SiC (P6₃/mmc) | GFN1-xTB (tight binding) | theoretical smallest direct gap: 4.148 eV [experiment: SiC (cubic, F-43m): smallest direct gap = 6.0 eV (300 K)]
zinc-blende BP (F-43m) | PBE+D3(BJ) | theoretical smallest direct gap: 3.434 eV [experiment: BP (F-43m): smallest direct gap = 4.25 eV (film, photo- and electroreflectance)]
wurtzite CdSe, at a pressure of 3 GPa | HSE06 | theoretical smallest direct gap: 1.439 eV [experiment: CdSe (P63mc) at ambient pressure: band gap = 1.7 eV (300 K)]
defect chalcopyrite CdGa2Se4 (I-4) | LDA | theoretical smallest direct gap: 1.298 eV [experiment: smallest direct gap = 2.5 eV (direct, photoconductivity)]
SrGaGeH (P3m1), +1% (0001) biaxial strain | PBE | theoretical smallest direct gap: 0.292 eV
B4 ZnO, +2% [0001] uniaxial strain, lateral dimensions fixed | GW (G0W0 from PBE) | theoretical smallest direct gap: 1.735 eV [experiment: unstrained ZnO (hexagonal, P63mc): band gap = 3.3 eV]
wurtzite HgS (P6₃mc) | mBJ | theoretical smallest direct gap: 0.739 eV [experiment: HgS (P3221): band gap = 2.0 eV]
B3 BeS, +0.5% uniaxial deformation along [110] | GW (G0W0 from LDA) | theoretical smallest direct gap: 7.305 eV
wurtzite AlN | LDA | theoretical smallest direct gap: 4.359 eV [experiment: band gap = 6.2 eV (wurtzite, 298 K)]
rock-salt NaF (Fm-3m), -1% uniaxial strain along [111] | GW (G0W0 from PBE) | theoretical smallest direct gap: 10.56 eV [experiment: unstrained NaF (Fm-3m): band gap = 11.5 eV (approximate)]
wurtzite ZnS (P63mc), +1% uniaxial strain along [0001] | HSE06@PBE | theoretical smallest direct gap: 3.417 eV [experiment: unstrained ZnS (2H, P63mc): band gap = 3.91 eV (2 K, gap at Gamma)]
GaAl₂P₂Sb (I4̄m2) | WC | theoretical smallest direct gap: 1.011 eV
AlBNP (P3m1), -1% uniaxial deformation along [112̄0] | LDA | theoretical smallest direct gap: 1.401 eV
cubic CdF₂, -1.6% (001) biaxial strain | HSE06@PBE | theoretical smallest direct gap: 5.589 eV [experiment: unstrained CdF2 (Fm-3m): smallest direct gap = 8.7 eV]
delafossite CuGaO2 (R-3m), +2% biaxial strain in the (0001) plane, other dimensions held | HSE06 | theoretical smallest direct gap: 3.596 eV [experiment: unstrained CuGaO2 (Pna21): band gap = 1.47 eV (powder, diffuse reflectance absorption edge)]
defect chalcopyrite HgGa₂Se₄ (I4̄) | WC | theoretical smallest direct gap: 0.949 eV [experiment: smallest direct gap = 1.95 eV (thiogallate, 300 K, optical)]
Cs₂AgSbCl₆ double perovskite, +3.6% (111) biaxial strain | r2SCAN | theoretical smallest direct gap: 2.517 eV
alpha-B | PBEsol | theoretical smallest direct gap: 1.664 eV [experiment: B (amorphous): smallest direct gap = 1.38 eV (film, from spectral dependence of imaginary permittivity, optical constants)]
zinc blende AlSb | rSCAN | theoretical smallest direct gap: 1.953 eV [experiment: smallest direct gap = 2.22 eV]
In₂AlP₃ (I4̄m2) | PBE0@PBE | theoretical smallest direct gap: 2.743 eV
ordered AlP₀.₅As₀.₅ (P3m1), +2.4% (0001) biaxial strain | GW (G0W0 from PBE) | theoretical smallest direct gap: 2.352 eV
zinc blende GaAs, [110], [001] shear strain component = +1.5% | PBE+D3(BJ) | theoretical smallest direct gap: 0.355 eV [experiment: unstrained GaAs (zincblende, F-43m): band gap = 1.42 eV (300 K, spectroscopic ellipsometry)]
antifluorite Li₂Se (Fm3̄m), (001) biaxial strain, ε_∥ = +1.5%, ε_⊥ = 0 | PBEsol | theoretical smallest direct gap: 3.199 eV
ordered Ga₀.₅Al₀.₅N (P3m1), +2% (112̄0) biaxial strain | HSE06@PBE | theoretical smallest direct gap: 3.778 eV
ordered Sc₀.₅Ga₀.₅N (P3m1), -2% (0001) biaxial strain | PBE | theoretical smallest direct gap: 2.607 eV
zinc blende InP, -0.75% uniaxial deformation along [001] | PBE0@PBE | theoretical smallest direct gap: 1.964 eV [experiment: unstrained InP (zincblende, F-43m): band gap = 1.34 eV (300 K)]
ordered AlP₀.₇₅As₀.₂₅ (R3m) | r2SCAN | theoretical smallest direct gap: 2.616 eV
Zn2SSe (P3m1) | GW (G0W0 from PBE) | theoretical smallest direct gap: 2.673 eV
double perovskite Ba₂MgWO₆, at a pressure of 10 GPa | HSE06@PBE | theoretical smallest direct gap: 4.854 eV
hexagonal diamond Si (P6₃/mmc), at a pressure of 8 GPa | WC | theoretical smallest direct gap: 1.226 eV [experiment: Si (Fd-3m) at ambient pressure: smallest direct gap = 3.4 eV (298 K, at Γ)]
InGa₂PAs₂ (I4̄m2) | PBEsol | theoretical smallest direct gap: 0.358 eV
rock salt BaTe (Fm3̄m), -2% (001) biaxial strain | r2SCAN | theoretical smallest direct gap: 2.248 eV